tetragonal KNaNb2O6 (space group #123) by mBJ → calculated band gap 2.5 eV
Ti3Mo4 (space group C2/m), (110) surface, 8.5 Å film by optB88-vdW (remark: doubtful: it includes the strain energy of another functional's geometry) → surface formation energy 2.7 J/m^2
cubic Cs2NaFeF6 (space group #225) by MACE-MPA-0+D3(BJ) (machine-learned potential) → volume 17 Å³/atom [experimental value: volume 16.68 Å³/atom (diffraction)]
Sb2STe2 (space group P1), neutral Te-on-Sb antisite (site 3 of 6), 30-atom cell, from the pure elements by r²SCAN+D3(BJ) (remark: doubtful: it includes the strain energy of another functional's geometry) → defect formation enthalpy ΔHf 1.1 eV
In5P2As3 (space group R3m) by PET-MAD-S 1.6+D3(BJ) (machine-learned potential) (remark: without LO-TO splitting) → highest optical phonon frequency at Γ 328 1/cm
IrRhAl2 (space group P4/mmm), (110) surface, 4.2 Å film by DFT (r2SCAN) → surface formation energy 2.3 J/m^2
α-SnO by LDA (VWN) → calculated band gap 0.2 eV [experimental value: band gap 0.7 eV (indirect, approximate)]
tetragonal LiRuGa4 (space group #123), V_Ga^{0}, 24-atom cell by DFT (PBE) → density of states within about 0.4 eV of the Fermi energy 0.373 states/eV per atom
Cu3Au-type VPt3, H_i^{0}, 32-atom cell, Pt-rich by DFT (PBEsol) (remark: doubtful: it includes the strain energy of another functional's geometry) → defect formation enthalpy ΔHf 0.2 eV
Ru by DFT (PBEsol) → volume 13 Å³/atom [experimental value: volume 13.57 Å³/atom (diffraction)]
tetragonal BaSnF4, freestanding sheet, 1 layer by PBE+D3 → cleavage energy Ecl 0.2 J/m^2
HfVTe4 (space group P2/m), sheet, 1 layer by rev-vdW-DF2 → density of states within about 0.2 eV of the Fermi energy 0.547 states/eV per atom, spin polarization near the Fermi level 62.47 %, highest spin moment of any atom 1.455 μ_B
TiO2-II (space group Pbcn), (100) surface, 4.5 Å film by DFT (PBE) → surface formation energy 1.0 J/m^2 [experimental value: TiO2 (rutile, P42/mnm): mean surface energy 2.2 J/m² (surface enthalpy)]
trigonal Cd2SSe (space group #156), Au_Cd (next to 3 S and 1 Se), 1 in 18 by BLYP+D3 (remark: doubtful) → total magnetization of the cell 0.217 μ_B, highest spin moment of any atom 0.055 μ_B
tetragonal WMoSi4 (space group #141) by MACE-MPA-0 (machine-learned potential) → shear modulus (VRH average) 188.3 GPa, Young's modulus (Voigt–Reuss–Hill average) 460.7 GPa, elastic stiffness c11 582.7 GPa, elastic stiffness c12 120.2 GPa, elastic stiffness c13 129.3 GPa, elastic stiffness c33 574.4 GPa
cubic Sn3SiGe4 (space group #215), Sb_Si, 1 in 4 by DFT (PBEsol) (remark: doubtful) → density of states within about 0.4 eV of the Fermi energy 0.143 states/eV per atom